First-principles data

A15 Cr3Si was studied in PBEsol, where its cell volume per atom equals 11 Å^3/atom. In experiments on Cr3Si (Pm-3n), the volume is 11.81 Å³/atom (diffraction).